Simulation summary

AgBSe2 (space group Cc) (at 8 GPa) was studied in v2-sregTM, where its theoretical direct band gap equals 0.440 eV.
Within PBE0-1/3, Mg2SnPbS2Se2 (space group Cm) (ε_[001] = +2%, uniaxial) is found to have a theoretical direct band gap of 2.908 eV.
Within HSE06+D3, SiGeCl4 (space group Pmn21) (+3% equibiaxial strain in (100)) is found to have a theoretical direct band gap of 2.995 eV, an elastic strain energy of 1.340 meV atom⁻¹ and a mean in-plane normal stress in the tension-positive convention of 0.292 GPa.
Within DFT (LDA), Bi2OS2 (space group P4/nmm) (+1% equibiaxial strain in (001)) is found to have a theoretical direct band gap of 0.806 eV. In experiments on unstrained Bi2OS2 (tetragonal layered, CeOBiS2 type, P4/nmm), the band gap is 0.99 eV (powder, diffuse reflectance).
Within hybrid DFT (HSE06), Ge2As2Te5 (space group P-3m1) (ε_[11-20] = -2.25%, uniaxial) (remark: doubtful) is found to have a theoretical direct band gap of 0.556 eV.
Within r²SCAN+SOC, Si2GeSn (space group Cm) (-1.5% uniaxial strain along [010]) (remark: doubtful: the gap is so narrow that the bands may be crossed or inverted) is found to have a theoretical direct band gap of 0.397 eV.
Within RS-DDH, YAgPb2S4 (space group P2/m) is found to have a theoretical direct band gap of 1.901 eV.
T2-MgAl2C2 (space group P-3m1) was studied in revTPSS, where its theoretical direct band gap equals 2.897 eV.
Within GW (G0W0 from r²SCAN), Li2ClI (space group I-42d) (-1.5% equibiaxial strain in (001)) is found to have a theoretical direct band gap of 7.031 eV.
Zr3S2Se4 (space group P-3m1) (+2% equibiaxial strain in (0001)) was studied in DFT (LDA), where its theoretical direct band gap equals 0.695 eV.
Within GW (G0W0 from PBEsol), In7NP6 (space group I-4m2) is found to have a theoretical direct band gap of 0.614 eV.
LiCu2SbS4 (space group I-4) was studied in DFT-PBEsol (remark: doubtful: the gap is so narrow that the bands may be crossed or inverted), where its theoretical direct band gap equals 0.090 eV.
Within hybrid DFT (HSE06), Rb2Li2ZnCdSe4 (space group C222) (on the lattice of Rb2Li2MgZnSe4) is found to have a theoretical direct band gap of 2.752 eV.
orthorhombic-II HfO2 (-1.2% equibiaxial strain in (001)) was studied in evGW0@r²SCAN, where its theoretical direct band gap equals 4.948 eV. When unstrained HfO2 (monoclinic, P21/c) is measured, the smallest direct gap is 5.61 eV (powder, 300 K, diffuse reflectance).
Within hybrid DFT (HSE06), Sn2O3 (space group R-3) (+2.4% biaxial (0001) strain at constant perpendicular cell length) is found to have a theoretical direct band gap of 3.370 eV.
BaHfN2 (space group P4/nmm) was studied in hybrid DFT (HSE06), where its theoretical direct band gap equals 2.312 eV. In the lab, it shows a smallest direct gap of 2.18 eV (298 K, diffuse reflectance).
Within hybrid DFT (HSE06), AgLi2PS4 (space group I-42m) (+4.5% shear strain between [100] and [001]) is found to have a theoretical direct band gap of 3.782 eV, an elastic strain energy of 2.484 meV atom⁻¹ and a shear stress component of 0.887 GPa.
Within WC, Cs2SeF2Cl4 (space group I4/mmm) (ε_[110] = +2.25%, uniaxial) is found to have a theoretical direct band gap of 2.923 eV.
Within DFT (r2SCAN), Mg2ZnO3 (space group P-6m2) (+1% biaxial strain in the (0001) plane) is found to have a theoretical direct band gap of 2.976 eV.
Ga2Al3N5 (space group R3m) (at 4 GPa) was studied in hybrid DFT (HSE06), where its theoretical direct band gap equals 4.351 eV. In the lab, Al0.6Ga0.4N (alloy, wurtzite, P63mc) shows a band gap of 4.72 eV (film, 295 K, optical transmission).
Within hybrid DFT (HSE06), PdCdF6 (space group R-3) is found to have a theoretical direct band gap of 3.920 eV.
Within DFT (LDA), MgB2C2 (space group Pnnm) (+1.8% shear strain between [010] and [001]) is found to have a theoretical direct band gap of 1.685 eV.
Within DFT-PBEsol, Ga2Al3P3Bi2 (space group Imm2) (remark: doubtful: the gap is so narrow that the bands may be crossed or inverted) is found to have a theoretical direct band gap of 0.160 eV.
Within SCAN+rVV10, rhombohedral BiFeO3 (space group R3c) (-1% equibiaxial strain in (0001)) is found to have a theoretical direct band gap of 1.822 eV.